Calculated properties

1. Nb2Hg (P63/mmc): MACE-MPA-0 (machine-learned potential) formation energy from the elements 0.24 eV atom⁻¹
2. AuCoZr4 (I422), +2.4% [100]/[001] shear strain: DFT (PBE) electronic density of states near the Fermi level (within about 0.2 eV) 1.283 states/eV per atom, strain energy per atom 0.849 meV atom⁻¹, shearing stress (τ) 0.576 GPa
3. Ba6ZrSnO2 (P4/mmm): SevenNet-0 (machine-learned potential) minimum optical phonon frequency ω_min at the Γ point (imaginary modes negative) 35.41 cm-1
4. CoCr2Mn (P3m1): DFT (PBEsol) cell volume per atom 10.7 A^3/atom
5. VSc5N6 (P-3m1): DFT (PBEsol) volumetric mass density 4.710 g/cm3, average nearest-neighbor distance 2.184 Å, a-axis length 3.104 Å, c-axis lattice parameter 15.21 Å, ⟨dNN⟩ (V site, 6-fold coordination) 2.109 Å
6. CdEu (R-3m), constrained to the CaCd lattice: DFT (PBEsol) average nearest-neighbor distance 3.254 Å, ⟨dNN⟩ (Eu site, 6-fold coordination) 3.254 Å
7. Zn2MgO3 (P3m1), P3m1 ordered phase, 33% dissimilar pairs: PBE0 theoretical energy gap 3.61 eV; vs expt.: Zn2MgO3 (alloy, P63mc): band gap = 3.99 eV (film, optical transmission)
8. RuCoSi4 (P4/mmm): DFT (PBEsol) a-axis length 3.729 Å, c-axis lattice parameter 5.849 Å, volumetric mass density 5.559 g/cm3, average nearest-neighbor distance 2.316 Å
9. Pb2ZrTiO6 (P4mm): hybrid DFT (HSE06) theoretical min. direct gap 3.447 eV
10. B1 lanthanum monoselenide: DFT (PBEsol) cell volume per atom 27.3 A^3/atom; vs expt.: volume = 27.82 Å³/atom (diffraction)
11. MoW2Si6 (C2/m), (001)-plane biaxial strain: +1.5%: DFT (PBEsol) electronic density of states near the Fermi level (within about 0.2 eV) 0.101 states/eV per atom, strain energy per atom 9.671 meV atom⁻¹, ⟨σ∥⟩ (tension positive) 7.543 GPa
12. ordered Mg0.5Zn0.5O (P3m1): DFT (PBEsol) energy relative to the Cm phase -1.65 meV atom⁻¹